First-principles data

* CuCdBS3 (space group C2221): HSEsol E_f -0.53 eV per atom
* monoclinic Rb2LiVI6 (space group C2/m, No. 12): r2SCAN+rVV10 (remark: the magnetic order is undecided) net magnetization 0.00 μB per atom
* triclinic Cs3NiO2(O2)2 (space group P-1, No. 2): r2SCAN+U energy by which FM order is favored over the best competing order 8 meV per magnetic atom
* orthorhombic PbLaO2F (space group Pnma, No. 62): r2SCAN+rVV10 mean atomic volume 19.5 Å^3/atom
* Cu3PdNbS4 (space group P-42m): DFT (PBE) mass density 5.15 g/cm3, energy above the convex hull of competing phases 112 meV per atom, E_coh per atom 4.18 eV per atom
* orthorhombic lead iron tantalate (space group Amm2, No. 38), transition: Néel: r2SCAN+U fit to orders T_N^MF (total-energy mapping) 934 K, θCW (fit to energies of magnetic configurations) -1049 K, spin-wave bandwidth from exchange constants fitted to magnetic orderings 98 meV, magnon velocity vm by energy-mapping analysis 36.6 km s⁻¹
* tetragonal LiCrS2 (space group I4_1/amd, No. 141): r2SCAN+rVV10 calculated smallest direct gap 0.85 eV
* epsilon-Bi2O3 (space group Pccn): r2SCAN+rVV10 mass density 8.94 g/cm3, energy above the convex hull of competing phases 14 meV per atom, E_coh per atom 4.06 eV per atom; vs experiment: Bi2O3 (P21/c): cohesive energy 1735.6 kJ/mol (298 K, enthalpy of atomisation at 298.15 K); Bi2O3 (α (bismite), P21/c): density 9.371 g/cm³ (X-ray)
* Hf2Si2PSe (space group P4/nmm): DFT (r2SCAN) E_f -0.96 eV per atom
* Mg4(CN2)3(N3)2 (space group R-3m): DFT (r2SCAN) calculated smallest direct gap 4.65 eV
* triclinic Li4SbO5 (space group P-1, No. 2): DFT (PBE) net magnetization 0.10 μB per atom
* Ag2S3 (space group Cmcm): r2SCAN+D4 mean atomic volume 20.5 Å^3/atom
* rhombohedral NaAl(CO3)2 (space group R32, No. 155): hybrid DFT (HSE06) calculated smallest direct gap 6.22 eV, mass density 2.73 g/cm3, energy above the convex hull of competing phases 70 meV per atom
* KCuTe (space group P63/mmc): HSEsol E_f -0.74 eV per atom
* orthorhombic Cd3Zn2Al2Te8 (space group F222, No. 22): DFT (r2SCAN) mean atomic volume 32.2 Å^3/atom
* NaSc2I6 (space group P312): r2SCAN+rVV10 E_f -1.42 eV per atom
* Ti3Ta2Os5 (space group P4/mmm): DFT (PBE) net magnetization 0.00 μB per atom
* LiSbO3 (space group R3c): hybrid DFT (HSE06) mean atomic volume 10.2 Å^3/atom; vs experiment: LiSbO3 (Pnna): volume 10.78 Å³/atom (diffraction)
* Ba3Co3O8 (space group P21): r2SCAN+U net magnetization 0.00 μB per atom
* tetragonal KMn2N2 (space group I4/mmm, No. 139): DFT (r2SCAN) mean atomic volume 15.1 Å^3/atom
* orthorhombic ErPt2Si (space group Pnma, No. 62): DFT (PBE) K0 154 GPa
* orthorhombic VNCl (space group Pmmn, No. 59): r2SCAN+rVV10 E_f -1.28 eV per atom
* orthorhombic bismuth oxysulfide (space group Cmce, No. 64): r2SCAN+D4 mean atomic volume 17.7 Å^3/atom
* Ta3Nb3Sn2 (space group R-3): DFT (PBE) net magnetization 0.00 μB per atom
* Be4MnN4F (space group I-4): r2SCAN+rVV10 mean atomic volume 8.1 Å^3/atom
* orthorhombic SrCa2Br6 (space group Pbcn, No. 60): hybrid DFT (HSE06) calculated smallest direct gap 5.89 eV
* monoclinic ZrSeS2 (space group Pm, No. 6): r2SCAN+rVV10 mass density 4.46 g/cm3, energy above the convex hull of competing phases 3 meV per atom, E_coh per atom 5.09 eV per atom
* rhombohedral K2Ir3Te6 (space group R-3, No. 148): r2SCAN+rVV10 E_f -0.52 eV per atom
* Fe3(OH)F5 (space group P1): r2SCAN+U E_f -2.17 eV per atom
* monoclinic ArNiF4 (space group P2_1/c, No. 14): r2SCAN+rVV10 max. atomic moment 0.60 μ_B, magnetisation μ0M 0.12 T, magnitude of the spin polarization at the Fermi level 25 %, energy by which FM order is favored over the best competing order 0.0 meV per magnetic atom
* hexagonal Sc3Pd3SbAs2 (space group P-62m, No. 189): DFT (r2SCAN) shear modulus 47 GPa, Young's modulus 125 GPa
* orthorhombic Ca2Zr3Ni5Sb5 (space group Imm2, No. 44): DFT (PBE) net magnetization 0.00 μB per atom